DFT results

AgBaAs (P-6m2) / PBEsol / volume 27 Å³/atom [experimental value: AgBaAs (P63/mmc): volume = 27.32 Å³/atom (diffraction)]
B2 IrAl / CHGNet 0.3.0 (machine-learned potential) / volume 14 Å³/atom